DFT results

| crystal | space group | system | method | remark | result | measured |
|---|---|---|---|---|---|---|
| Rb2ScAgF6 | I4/mmm | Br substituting for F, 1 in 18 | HSE06 | doubtful: it includes the strain energy of another functional's geometry | substitution energy E_sub 2.75 eV | - |
| YNiAl₃ | Pnma | - | r2SCAN | - | unit cell dimension a 8.119 angstrom; lattice constant b 4.029 angstrom; c-axis lattice parameter 10.61 angstrom; density ρ 4.374 g/cm3; nearest-neighbor distance averaged over all atoms 2.524 angstrom; shortest interatomic distance d_min 2.341 angstrom | a = 8.153 Å (polycrystal, X-ray powder diffraction, on the paper's own axes) |
| ordered GaTe₀.₅S₀.₅ | - | two-dimensional (2D) nanosheet | MS-PBEl | doubtful | E_vac − E_VBM 4.83 eV | - |
| natisite-type Na₂TiGeO₅ | - | In_Ge, 1-in-4 replacement | PBEsol | - | net spin magnetic moment per cell 0.972 μ_B; highest spin moment of any atom 0.082 μ_B | - |
| ScHfCo2 | P4/mmm | (110) surface, 8.8 Å film | HISS | - | work function φ 4.36 eV | - |
| (001)-oriented PdNi₂Sn₄ surface | C2/m | thickness t = 10.1 Å | HSE06 | - | electronic density of states near the Fermi level (within about 0.2 eV) 0.419 states/eV per atom | - |
| (101̄0)-oriented LaRhIn surface | P6̄2m | thickness t = 19.6 Å | PBEsol | - | work function φ 2.95 eV | - |
| (001)-oriented Sr₈Ca surface | I4/mmm | thickness t = 11.8 Å | BEEF-vdW | - | work function φ 2.68 eV | - |
| ordered Nb₅Mo₀.₅W₀.₅Sn₂ | I4̄2m | - | BEEF-vdW | doubtful: it includes the strain energy of another functional's geometry | ΔE_f -0.12 eV/atom | - |
| Mg2InN | R-3m | neutral Mg-on-In antisite, 28-atom cell, from the pure elements | r2SCAN | - | formation energy E_f 0.20 eV | - |
| HfTiSnS6 | P3m1 | V substituting for Hf, 1 in 4 | r2SCAN+D3(BJ) | - | unit cell dimension a 3.550 angstrom; c-axis lattice parameter 17.46 angstrom; ⟨d⟩ from the doped site to its 6 NNs 2.423 angstrom; atomic volume change ΔΩ/Ω_0 -1.780 % | - |
| ZrCu₆Ga₆ | C2/m | - | SOGGA | - | electronic density of states near the Fermi level (within about 0.4 eV) 0.263 states/eV per atom | - |